We ran LDA on CuGaSe₂ (copper gallium selenide) in No. 194 (remark: doubtful) and found that its density of states within about 0.2 eV of the Fermi level is 0.066 states/eV per atom.

When In₄PAs₃ in No. 215 (+1.6% uniaxial strain along [111]) is calculated with HSE06, the calculated band gap is 0.33 eV.

When Sn₂HfZrO₆ (tin hafnium zirconium oxide) in No. 225 (on the lattice of Sn2HfTiO6) is calculated with r2SCAN, the calculated band gap is 2.05 eV.

When Li₅AgCl₆ (lithium silver chloride) in No. 12 is calculated with LDA, the calculated band gap is 3.55 eV.

When TaMoN₂ (tantalum molybdenum nitride) in No. 187 is calculated with PBEsol, the formation energy is -0.90 eV/atom.

When HfVN2 in P-6m2 is calculated with PBEsol, the density of states within about 0.2 eV of the Fermi level is 0.601 states/eV per atom and the mean Fermi velocity is 3.924 10⁵ m/s.

We ran SevenNet-l3i5 (machine-learned potential) on the Fe-Au-Ga compound Fe₂AuGa in No. 225 and found that its lowest optical phonon at the zone centre (negative if imaginary) is 109.0 cm⁻¹.

When FeCd13 in C2/m (+1.5% uniaxial strain along [010]) is calculated with PBEsol, the lattice constant a is 11.75 Å, the lattice constant b is 8.539 Å, the lattice constant c is 5.686 Å, the density is 8.999 g/cm³, the mean distance to the nearest neighbour is 2.856 Å and the shortest distance from Cd to its first shell of neighbours is 2.843 Å.

When NaF (sodium fluoride) in No. 225 (on the lattice of AgF) is calculated with PET-OMAD-S (machine-learned potential), the bulk modulus is 24 GPa. Experiment gives unstrained NaF (NaCl structure, Fm-3m) a bulk modulus of 46.5 GPa (298 K, adiabatic).

When NiAs-type MnSe (-0.5% uniaxial strain along [1-100]) is calculated with PBEsol, the calculated band gap is 0.00 eV. Experiment gives unstrained MnSe (NaCl type, Fm-3m) a band gap of 2.5 eV.

We ran PBE+D3(BJ) on MgSnO2 in P4mm and found that its volume is 17.0 Å³/atom.

When HfZrSe₄ (hafnium zirconium selenide) in No. 12 (+1.5% biaxial strain in the (100) plane) is calculated with PBE+D3(BJ), the energy relative to the unstrained cell is 4.495 meV/atom and the mean in-plane stress, positive in tension is 1.926 GPa.

We ran LDA on NaCaP in P-62m (remark: doubtful: it includes the strain energy of another functional's geometry) and found that its formation energy is -0.85 eV/atom.

When HgZnS₂ (mercury zinc sulfide) in No. 156 is calculated with MACE-MPA-0+D3(BJ) (machine-learned potential), the shear modulus (Hill average) is 18.27 GPa, the Young's modulus (Hill average) is 50.02 GPa, the elastic constant C11 is 89.65 GPa, the elastic constant C12 is 44.45 GPa, the elastic constant C13 is 47.22 GPa and the elastic constant C33 is 120.2 GPa.

We ran rigid-ion Morse (force field) on beta-Li₂TiO₃ (-1% biaxial strain in the (100) plane) and found that its energy relative to the unstrained cell is 1.121 meV/atom and its mean in-plane stress, positive in tension is -2.041 GPa.

When the Pt-Co-Al compound PtCoAl₂ in No. 225 is calculated with SevenNet-0 (machine-learned potential), the elastic constant C11 is 130.5 GPa, the elastic constant C12 is 168.7 GPa and the elastic constant C44 is 55.72 GPa.

We ran PBEsol on GaPO₄ in No. 82 and found that its calculated smallest direct gap is 4.880 eV. In the lab, GaPO4 (P3121) shows a band gap of 7.1 eV.

When the Ti-W-Co compound Ti₃WCo₈ in No. 160 is calculated with revPBE, the density of states within about 0.4 eV of the Fermi level is 1.460 states/eV per atom.

When Ge2Sb2S5 in P-3m1 (on the lattice of Ge2Ga2S5) is calculated with HSEsol, the calculated band gap is 0.00 eV.

When Sr₂ZrTiO₆ (strontium zirconium titanium oxide) in No. 123 is calculated with HSEsol, the calculated band gap is 3.32 eV.

When rock-salt ScS in Fm-3m is calculated with BLYP (remark: without LO-TO splitting), the highest zone-center phonon is 268 cm-1.

When SnSi₂O₆ in No. 5 (+1.8% shear strain between [001] and [010]) is calculated with PBE0@PBE, the calculated band gap is 5.99 eV.

When AlB2-type NbB2 in P6/mmm (+1% uniaxial strain along [0001]) is calculated with LDA, the density of states within about 0.2 eV of the Fermi level is 0.342 states/eV per atom and the mean Fermi velocity is 8.264 10⁵ m/s.

We ran LDA on Pb2CaMoO6 in Fm-3m and found that its volume is 13.7 Å³/atom.

We ran PBEsol on InGaAl₂N₄ (indium gallium aluminum nitride) in No. 111 and found that its lowest optical phonon at the zone centre (negative if imaginary) is 150.4 cm⁻¹.

When Rb₂SbBr₆ in No. 225 (-3% biaxial strain in the (001) plane, other dimensions held) is calculated with PBEsol, the density of states within about 0.2 eV of the Fermi level is 0.282 states/eV per atom, the energy relative to the unstrained cell is 7.291 meV/atom and the mean in-plane stress, positive in tension is -1.258 GPa.

We ran WC on HgZn₂S₂Se in No. 156 (remark: doubtful: it includes the strain energy of another functional's geometry) and found that its formation energy is -0.56 eV/atom.

When a sheet of WTe2 (+2% biaxial strain in its plane) is calculated with WC (remark: without LO-TO splitting), the highest zone-center phonon is 238 cm-1.

We ran PW91 on TaSSe in No. 187 and found that its density of states within about 0.2 eV of the Fermi level is 0.793 states/eV per atom.

When 4H-SiC (at 4 GPa) is calculated with WC, the calculated band gap is 2.15 eV. Experiment gives SiC (4H, P63mc) at ambient pressure a band gap of 3.3 eV (approximate).

When Cd₂Zn₃S₄Se in No. 160 is calculated with PBEsol, the volume is 22.0 Å³/atom.

We ran GW (G0W0 from LDA) on GaN (gallium nitride) in No. 194 and found that its calculated band gap is 2.20 eV. As measured, GaN (P63mc) has a band gap of 3.36 eV (bulk).